Computed values

When Zn3P2O8 (P-1) (uniaxial [010] strain of -2.25%, laterally clamped) is calculated with HSE, the theoretical band gap is 5.36 eV.
When Ba2IrO4 (I4/mmm) ((001) in-plane biaxial strain of -2%) is calculated with PET-OMat-S (machine-learned potential), the energy relative to the unstrained cell is 10.61 meV/atom and the mean in-plane stress, positive in tension is -5.713 GPa.
We ran GGA-PBEsol on YGeNO2 (I212121) (on the lattice of YTiNO2) and found that its mean electron mass is 0.37 m_e.
We ran HSE on PbMn2S6 (P-31m) (remark: not the ground state) and found that its energy of formation is -0.24 eV/atom.
We ran rVV10 on MnGeF4 (R-3m) and found that its volume is 12.9 Å³/atom.
We ran GGA-PBEsol on MnFe3Pd3Ni (Pmm2) and found that its density of states within about 0.2 eV of the Fermi level is 0.693 states/eV per atom, its spin polarisation near the Fermi level is -54.10 % and its largest spin moment on one atom is 3.414 μB.
We ran rSCAN on La2S2HF (P-6m2) and found that its hole mass (harmonic mean over directions) is 1.033 m_e.
We ran GGA-PBEsol on SrBi2HfO6 (R3) and found that its theoretical smallest direct gap is 3.118 eV.
We ran r²SCAN on In4HgTe3 (Pmmm) and found that its density is 7.156 g/cm³ and its mean distance to the nearest neighbour is 3.068 Å.
We ran N12 on Mn2Ni9Sb (P4/mmm) and found that its net moment is 0.77 μB/atom.
We ran GGA-PBEsol on PbSnTe2 (P4/mmm) and found that its volume is 32.1 Å³/atom.
When TaTe2 (C2/m) at ambient pressure is measured, the band gap is 0 eV (metallic, no gap). We ran BEEF-vdW on TaTe2 (R3m) (at 6 GPa) and found that its theoretical band gap is 0.00 eV.
We ran PET-OMAD-S (machine-learned potential) on In5AlN3As3 (P3m1) (remark: without LO-TO splitting) and found that its top optical phonon is 651 cm-1.
We ran GGA-PBEsol on CoRuAl (P3m1) (on the lattice of CoAgAl) and found that its mean distance to the nearest neighbour is 2.578 Å and its mean distance from the Ru site to its 12 nearest neighbours is 2.707 Å.
When TaTiP (Pnma) is calculated with PBEsol+DMFT, the theoretical band gap is 0.00 eV.
We ran SG4 on Lu2Sc6SbAs7 (Imm2) (-1% uniaxial strain along [010]) and found that its energy relative to the unstrained cell is 1.279 meV/atom and its uniaxial stress, positive in tension is -2.010 GPa.